Computed values

* Ga4SnSb2Se (I-4): r2SCAN+rVV10 shear modulus 31 GPa, elastic modulus 78 GPa
* Ni2TaAl (Fm-3m): r2SCAN meta-GGA shear modulus 67 GPa, elastic modulus 181 GPa
* Ti3NbC4 (R-3m): r2SCAN+rVV10 shear modulus 208 GPa, elastic modulus 499 GPa [experimental value: Ti0.75Nb0.25C (alloy, Fm-3m): Young's modulus = 497 GPa (nanoindentation)]
* Ba3 O2 (I41md, #109): r2SCAN meta-GGA shear modulus 7 GPa, elastic modulus 19 GPa
* Nb1 Si2 (Cmcm, #63): r2SCAN meta-GGA shear modulus 91 GPa, elastic modulus 230 GPa [experimental value: Nb1 Si2 (P6222): shear modulus = 153.2 GPa (single crystal, resonant ultrasound spectroscopy), Young's modulus = 362.8 GPa (single crystal, resonant ultrasound spectroscopy)]
* matlockite-type SrClF (P4/nmm, #129): r2SCAN meta-GGA shear modulus 28 GPa, elastic modulus 71 GPa
* Ba1 Na1 Sn2 (Amm2, #38): r2SCAN+rVV10 shear modulus 14 GPa, elastic modulus 35 GPa
* Cu2 Fe1 Pb1 Se4 (I-42m, #121): r2SCAN meta-GGA shear modulus 16 GPa, elastic modulus 44 GPa
* Cs1 Cu1 Se3 Zr1 (Cmcm, #63): r2SCAN meta-GGA shear modulus 24 GPa, elastic modulus 59 GPa
* O6 Pb3 W1 (C2/c, #15): r2SCAN+rVV10 shear modulus 17 GPa, elastic modulus 43 GPa
* Al1 P1 S1 Zn1 (R3m, #160): r2SCAN+rVV10 shear modulus 44 GPa, elastic modulus 112 GPa
* Cd3Te2S (Cc): r2SCAN meta-GGA shear modulus 15 GPa, elastic modulus 41 GPa